Calculated properties

| Compound | Space group | Case | Theory | Remark | Volume [Å³ per atom] | experiment |
|---|---|---|---|---|---|---|
| ScGe2TaO8 | I-4 | - | r2SCAN+D3(BJ)-ATM | - | 9.9 | - |
| ordered Mg0.25Cd0.5Hg0.25S | I-42m | (001) in-plane biaxial strain of -1% | DFT-PBEsol | - | 24.1 | - |
| LaAg2GeSi | I4mm | +1.2% biaxial strain in the (001) plane | HISS | - | 20.6 | - |
| Ti2VSi2 | P4/mbm | - | PET-OMat-S (machine-learned potential) | - | 14.6 | - |
| CaAs2O6 | P-31m | - | DFT-r2SCAN | - | 11.5 | - |
| niobium monoxide (NbO) | Pm-3m | ε_[111] = -0.5%, uniaxial | WC | - | 12.3 | unstrained NbO (Pm-3m): volume = 12.44 Å³/atom (diffraction) |
| AlB2P3 | P3m1 | at 7.5 gigapascals | DFT-r2SCAN | - | 13.6 | - |
| alpha-silver aluminate | - | (10-10) in-plane biaxial strain of +0.8% | PET-OMAD-S (machine-learned potential) | - | 11.1 | unstrained AgAlO2 (P63/mmc): volume = 11.09 Å³/atom (diffraction) |
| Cu2ZrS3 | C2/m | - | DFT-PBEsol | - | 18.0 | - |
| GdCuO2 | P6_3/mmc | (0001) in-plane biaxial strain of -2% | rigid-ion Morse (force field) | doubtful: it relaxed to a cell whose proportions differ from the given one's by over 8% | 15.3 | - |
| TiSi2-type RuAl2 | - | - | DFT-PBEsol | - | 13.7 | - |
| CaZn2Se3 | P3m1 | - | PET-OMat-S (machine-learned potential) | - | 27.2 | - |